{"compound": "Mg3Hf5Zr", "space_group": "Cm", "method": "r²SCAN", "volume [Å³/atom]": 22.7}
{"compound": "trigonal Nb4CN", "space_group": "P-3m1", "method": "r2SCAN+SOC", "volume [Å³/atom]": 13.9}
{"compound": "MnMo2Al3", "space_group": "Cmmm", "method": "HSE", "remark": "not the ground state", "volume [Å³/atom]": 15.1}
{"compound": "orthorhombic Ti2MoSn", "space_group": "Ama2", "method": "r²SCAN", "volume [Å³/atom]": 17.2}
{"compound": "Mg3ZnTe4", "space_group": "Pmm2", "method": "PBEsol+U", "volume [Å³/atom]": 31.8}
{"compound": "alpha-AgGaO2", "system": "pressure: 10 GPa", "method": "HSE", "volume [Å³/atom]": 11.4, "expt.": "AgGaO2 (Pna21) at ambient pressure: volume = 13.59 Å³/atom (293 K, diffraction)"}
{"compound": "cubic CrGa", "space_group": "P2_13", "method": "HSE", "remark": "not the ground state; doubtful", "volume [Å³/atom]": 13.1, "expt.": "CrGa (R-3m): volume = 13.78 Å³/atom (diffraction)"}
{"compound": "Tl2MnCl5Br", "space_group": "I4mm", "method": "GGA-PBEsol", "volume [Å³/atom]": 25.0}
{"compound": "LaCuC2", "space_group": "Amm2", "method": "GGA-PBEsol", "volume [Å³/atom]": 14.0}
{"compound": "tetragonal K2GaH5", "space_group": "P4/mmm", "method": "HSE", "volume [Å³/atom]": 15.6}
{"compound": "rhombohedral ordered Mg0.25Hg0.25Zn0.5S", "space_group": "R3m", "method": "GGA-PBEsol", "volume [Å³/atom]": 21.5}
{"compound": "cubic Li3Bi", "space_group": "Fm-3m", "method": "MACE-MPA-0 (machine-learned potential)", "volume [Å³/atom]": 19.0}